Crystal; Symmetry; Case; Theory; Theoretical band gap [eV]; measured
C4H7BrINTe2; Cc; -; HSE06; 2.74; -
C18H16O4S2; P21/c; external pressure of 2 GPa; r2SCAN+D4; 2.81; -
Ga3Al3Sb2PAs3; Cm; +3% strain along [100], no Poisson relaxation; LDA; 0.68; -
Y2Pt2In; P4/mbm; (001) biaxial strain, ε = +1.5%; r2SCAN+SOC; 0.00; -
KGeO2H; Cmcm; -; mBJ; 3.70; -
CaRhAs; P213; -; rev-vdW-DF2; 0.00; -
B2PN; Amm2; -; B3PW91; 1.40; -
Sr4Ru2CoNiSi4; P1; -; HISS; 0.00; -
Y4Sn3Si5; C2; -; rev-vdW-DF2; 0.00; -
Ba2Sc2Sn2O; I4/mmm; -; OFR2; 0.00; -
Rb2InBiBr6; Fm-3m; lattice fixed to that of Rb2InBiI6; LDA; 1.11; -
cubic scandium nitride; -; biaxially strained by +1.5% in the (110) plane, cell otherwise fixed; HSE12; 1.22; unstrained ScN (rock salt, Fm-3m): band gap 1.2 eV (ARPES)
Y2ZnSnO6; C2/m; on the lattice of Y2ZnPtO6; r2SCANh; 4.48; -
Rb3Cs3Cd6AsP5; P31m; -; HSE06; 0.86; -
CoRuCuAl2; P4mm; applied [001]–[100] shear of +3.6%; SCAN+rVV10; 0.00; -
TaW2CN2; P3m1; -; WC; 0.00; -